When Hf2Mn3Ir [R-3m] (-2% biaxial strain in the (11-20) plane) is calculated with PBEsol+DMFT (remark: not the ground state), the largest lasting moment of a d shell in the paramagnet is 1.893 μB, the largest instantaneous moment of a d shell is 2.685 μB and the mass enhancement of the quasiparticles is 3.676. When ordered Sn0.5Ge2.5C [R3m, No. 160] ((0001) biaxial strain, ε = +0.75%) is calculated with PET-OMAD-S (machine-learned potential) (remark: without LO-TO splitting), the top optical phonon is 818 cm-1. When Ni2AuAl [P4/mmm, No. 123] is calculated with HSE12s, the density of states within about 0.2 eV of the Fermi level is 0.158 states/eV per atom and the mean Fermi velocity is 5.803 10⁵ m/s. When Mg2RhIn3 [R-3m, No. 166] is calculated with PET-MAD-S 1.6 (machine-learned potential), the bulk modulus is 80 GPa. We ran TPSSh on orthorhombic CuGeO3 (uniaxially strained by -1.5% along [010], zero transverse strain) (remark: not the ground state) and found that its largest spin moment on one atom is 0.701 μB. We ran r2SCAN+rVV10 on CoWP2 [P63/mmc, No. 194] and found that its volume is 13 Å³/atom. We ran DFT (LDA) on VNi [P21/m, No. 11] (uniaxially strained by +0.8% along [010]) and found that its density of states within about 0.2 eV of the Fermi level is 1.247 states/eV per atom, its mean Fermi velocity is 2.484 10⁵ m/s, its energy relative to the unstrained cell is 0.748 meV/atom and its uniaxial stress, positive in tension is 2.548 GPa. We ran MACE-MPA-0 (machine-learned potential) on Mg3ScAg4 [P4/mmm, No. 123] and found that its volume is 19 Å³/atom. When BaHN [I4mm] is calculated with optB88-vdW, the lowest optical phonon at the zone centre (negative if imaginary) is 172.4 cm⁻¹. When TiNi2Pt2 [C2/m, No. 12] is calculated with DFT-PBEsol, the longitudinal speed of sound in a polycrystal is 4.974 km/s, the transverse speed of sound in a polycrystal is 2.408 km/s and the elastic Debye temperature is 341.2 K. When Li2InBiCl6 [R-3, No. 148] is calculated with SevenNet-l3i5 (machine-learned potential), the energy of formation is -1.3 eV/atom. When NaAg4Br5 [I4/mmm, No. 139] ((001) biaxial strain, ε = -1.6%) is calculated with DFT-HSE06, the calculated band gap is 2.1 eV. We ran PET-MAD-S 1.6 (machine-learned potential) on AgBSe2 [Cc, No. 9] and found that its lowest optical phonon at the zone centre (negative if imaginary) is 28.79 cm⁻¹. We ran SOGGA11-X on Li2PbGeS4 [I-42m, No. 121] and found that its calculated band gap is 4.8 eV. As measured, it has a band gap of 2.41 eV. When InGa6Sb7 [I-4m2] is calculated with BEEF-vdW, the volume is 32 Å³/atom. When FePt2Rh [I-4m2] (at 4 GPa) is calculated with r2SCAN+rVV10, the density of states within about 0.2 eV of the Fermi level is 0.970 states/eV per atom, the mean Fermi velocity is 2.935 10⁵ m/s, the spin polarisation near the Fermi level is 1.79 % and the largest spin moment on one atom is 3.388 μB.